First-principles data

DFT (PBEsol) run on beta-MoB in Cmcm, +1.6% uniaxial strain along [010] finished: volume per atom = 10.2 A^3/atom; vs experiment: unstrained MoB (I41/amd): volume = 10.23 Å³/atom (diffraction)
DFT (PBEsol) run on EuNiGe3 in I4mm finished: volume per atom = 17.9 A^3/atom
DFT (PBEsol) run on KAgO2 in C2/c finished: volume per atom = 19.5 A^3/atom
r2SCAN meta-GGA run on Sn7Ge7Si2 in P3m1, -1% biaxial strain in the (10-10) plane finished: volume per atom = 27.2 A^3/atom
r2SCAN meta-GGA run on Ni8PdAu3 in P-6m2 finished: volume per atom = 13.1 A^3/atom
PET-OMat-S (machine-learned potential) run on Ir2Co5 in R-3m, under biaxial strain of +1.5% in the (0001) plane finished: volume per atom = 12.5 A^3/atom
HSEsol run on V2NbGa2 in P4/mbm finished: volume per atom = 14.4 A^3/atom
rev-vdW-DF2 run on InGaO3 in Cmc21, under biaxial strain of +1% in the (010) plane finished: volume per atom = 12.8 A^3/atom; vs experiment: unstrained InGaO3 (P63/mmc): volume = 11.42 Å³/atom (diffraction)
r2SCAN meta-GGA run on VPO5 in P42/mbc, +1% strain applied along the [001] axis finished: volume per atom = 12.8 A^3/atom; vs experiment: unstrained VPO5 (Pnma): volume = 11.87 Å³/atom (diffraction)
PET-OMat-S (machine-learned potential) run on LaCe2In2 in Imm2, -0.8% strain applied along the [100] axis finished: volume per atom = 30.4 A^3/atom
r2SCAN meta-GGA run on NbMoCo in Cm, at 2.5 GPa finished: volume per atom = 14.5 A^3/atom
rev-vdW-DF2 run on Ta2ZrS2Se4 in P3m1 finished: volume per atom = 22.7 A^3/atom